When SiGe in R-3m is calculated with DFT (r2SCAN), the lattice constant a is 3.924 Å, the lattice constant c is 19.22 Å, the density is 3.915 g/cm³, the mean distance to the nearest neighbour is 2.393 Å, the shortest distance from Ge to its first shell of neighbours is 2.401 Å and the longest distance from Ge to its first shell of neighbours is 2.423 Å.
When OsSi₄P₄ in P1, #1 is calculated with DFT (PBEsol), the formation energy is -0.4 eV/atom.
We ran hybrid DFT (HSE06) on InGa2N2As in P3m1 and found that its formation energy is -0.1 eV/atom.
When Be₂Rb₂Br₅Cl in Cm, #8 is calculated with DFT (PBEsol), the computed band gap is 4.3 eV.
We ran HSEsol on Ag₂CO₃ (silver(I) carbonate) in P2₁/m, #11 (P = 8 GPa) and found that its computed smallest direct gap is 2.647 eV.
When AuLa₂LiO₂Se₂ in P-4m2, #115 is calculated with DFT (PBEsol) (remark: doubtful), the static dielectric constant is 22.
In the lab, In2O3 (R-3c) shows a highest zone-centre phonon of 590 cm⁻¹ (the highest Raman-active mode, of Eg symmetry, at room temperature, by Raman scattering, on a powder). We ran DFT (PBEsol) on corundum-type In2O3 in R-3c (-0.75% biaxial strain in the (11-20) plane) (remark: without LO-TO splitting) and found that its highest zone-center phonon frequency is 596 cm-1.
When ScTiMn4 in F-43m (-1% biaxial strain in the (111) plane) is calculated with DFT (PBEsol), the volume is 13 Å³/atom.
We ran hybrid DFT (HSE06) on FrPtClF5 in Cm (remark: doubtful: it relaxed to a cell whose proportions differ from the given one's by over 8%) and found that its volume is 23 Å³/atom.
We ran DFT (PBEsol) on CuNi₄Hf in F-43m, #216 and found that its formation energy is -0.4 eV/atom.
We ran DFT-LDA on In₂TiY₂ in Immm, #71 (remark: doubtful: it includes the strain energy of another functional's geometry) and found that its formation energy is -0.3 eV/atom.
We ran DFT (r2SCAN) on AlRhTa in Imma, #74 and found that its density of states within about 0.2 eV of the Fermi level is 0.913 states/eV per atom.
We ran DFT (r2SCAN) on SnIn₂MgAs₄ in I-42m, #121 (P = 0.5 GPa) (remark: without LO-TO splitting) and found that its highest zone-center phonon frequency is 295 cm-1.
When GaSiO₃ in P-31m, #162 ([0001]–[11-20] shear strain: +2.25%) is calculated with DFT (r2SCAN), the static dielectric constant is 8.
When AlPdTe₄ in C2/m, #12 (-2.4% (001) biaxial strain, out-of-plane dimension fixed) is calculated with DFT (PBEsol) (remark: without LO-TO splitting), the highest zone-center phonon frequency is 301 cm-1.
When LiScSSe in R3m, #160 is calculated with DFT (PBEsol), the lowest optical phonon at the zone centre (negative if imaginary) is 118.8 cm⁻¹.
When GaTa₃C in Cmcm, #63 is calculated with r2SCAN+SOC (remark: doubtful: it includes the strain energy of another functional's geometry), the formation energy is -0.6 eV/atom.
We ran hybrid DFT (HSE06) on RhNbTaTi in F-43m, #216 (remark: doubtful) and found that its mean Fermi velocity is 3.283 10⁵ m/s.
When Al₂In₄AsP₅ in P3m1, #156 is calculated with PET-MAD-S 1.6 (machine-learned potential), the elastic constant C44 is 29.64 GPa, the Poisson's ratio (Hill average) is 0.289, the Vickers hardness (empirical estimate) is 5.015 GPa, the longitudinal speed of sound in a polycrystal is 5.143 km/s, the transverse speed of sound in a polycrystal is 2.803 km/s and the elastic Debye temperature is 321.3 K.
We ran BLYP on cubic gallium(III) antimonide ([110]–[001] shear strain: +2.25%) and found that its lowest optical phonon at the zone centre (negative if imaginary) is 190.3 cm⁻¹.
When GaNi₂Ag in P4/mmm, #123 is calculated with MACE-MPA-0 (machine-learned potential), the elastic constant C44 is 96.23 GPa, the Poisson's ratio (Hill average) is 0.332, the longitudinal speed of sound in a polycrystal is 4.915 km/s, the transverse speed of sound in a polycrystal is 2.464 km/s and the elastic Debye temperature is 347.5 K.
We ran hybrid DFT (HSE06) on Pd₂WTi₃ in Cmmm, #65 (P = 3 GPa) and found that its computed band gap is 0.0 eV.
In experiments on unstrained InS (orthorhombic, Pnnm), the smallest direct gap is 2.58 eV (single crystal, 10 K, optical absorption). We ran DFT-LDA on InS (indium(II) sulfide) in R3m, #160 (-3.6% (0001) biaxial strain, out-of-plane dimension fixed) and found that its computed smallest direct gap is 1.086 eV.
We ran DFT (r2SCAN) on AuPd₂Zr in I4/mmm, #139 and found that its density of states within about 0.2 eV of the Fermi level is 0.322 states/eV per atom, its mean Fermi velocity is 6.041 10⁵ m/s, its Drude plasma energy (mean over directions) is 4.550 eV, its Drude plasma energy (in the basal plane) is 4.651 eV, its Drude plasma energy (along c) is 4.340 eV and its resistivity times mean free path, ρλ (mean over directions) is 15.63 10⁻¹⁶ Ω m².
We ran DFT-LDA on ZnCd₂S₂Te in I-4m2, #119 and found that its volume is 25 Å³/atom.
Experimentally, Cr3Si (Pm-3n) has a volume of 11.81 Å³/atom (diffraction). We ran PET-OMat-S (machine-learned potential) on Cr₃Si (trichromium silicide) in Pm-3n, #223 and found that its volume is 11 Å³/atom.
When BiScO₃ in Cc, #9 (+3% (100) biaxial strain) is calculated with HISS+SOC, the computed smallest direct gap is 4.306 eV.
When Al₅V in P6₃22, #182 is calculated with DFT-LDA, the volume is 15 Å³/atom.
When Ru₇Ir in Fm-3m, #225 is calculated with PET-MAD-S 1.6 (machine-learned potential), the longitudinal speed of sound in a polycrystal is 5.899 km/s, the transverse speed of sound in a polycrystal is 3.434 km/s and the elastic Debye temperature is 474.3 K.
We ran hybrid DFT (HSE06) on Pt₅Pd₃ in Amm2, #38 and found that its computed band gap is 0.0 eV.
When RuAl3 in P-3m1 is calculated with DFT (r2SCAN), the phonon-limited resistivity at 300 K is 13 μΩ cm.
We ran r2SCANh on ZnMgLi₂H₆ in R3, #146 (P = 3 GPa) and found that its computed band gap is 3.8 eV.